Simulation summary

Crystal; Space group; Case; experiment; Theory; Result
FeTiBi2O6; Amm2; -; -; PBE; atomic volume 16 A^3/atom
wurtzite gallium(III) nitride; -; -; volume = 11.52 Å³/atom (diffraction); RPBE; atomic volume 12 A^3/atom
AlSc2YN4; P4/mmm; -; -; MACE-MPA-0 (machine-learned potential); bulk modulus K 182 GPa
Ga7InSe7S; P3m1; -1% uniaxial strain along [11-20]; -; PBE+D3(BJ); "harmonic mean of the directional hole effective masses 0.241 m_e; strain energy 0.680 meV per atom; σ_uniaxial (tensile > 0) -0.842 GPa"
GeSi4; R3m; -; -; LDA; CBM effective mass 0.26 m_e
cesium hexafluoromanganate(IV) (Cs2MnF6); Fm-3m; -; -; PBEsol; formation enthalpy -2.7 eV atom⁻¹
rock-salt magnesium sulphide; Fm-3m; -; -; PBE; harmonic mean of the directional hole effective masses 0.497 m_e
GeSnS3Se; P3m1; on the lattice of ZrSnS3Se; -; HSE06; calculated smallest direct gap 1.200 eV
CaF2-type nickel disilicide; -; +2% uniaxial strain along [111], other dimensions held; -; PBEsol; "density of electronic states g(E) within roughly 0.2 eV on either side of the Fermi level 0.304 states/eV per atom; ⟨vF⟩ 6.564 10⁵ m/s; strain energy 4.143 meV per atom; σ_uniaxial (tensile > 0) 5.119 GPa"
AlGaInP3; P3m1; -; -; PET-OMat-S (machine-learned potential); wavenumber of the lowest-lying optical phonon at the Brillouin zone centre (negative if imaginary) 57.16 cm^-1
Sn2Si4C3Ge3; Cm; -1.2% biaxial strain in the (010) plane; -; PET-OMat-S (machine-learned potential); "strain energy 2.756 meV per atom; average in-plane stress (σxx + σyy)/2 (tensile > 0) -2.312 GPa"
VTiSi2; Pmm2; +2.4% biaxial strain in the (010) plane; -; WC; density of electronic states g(E) within roughly 0.4 eV on either side of the Fermi level 0.717 states/eV per atom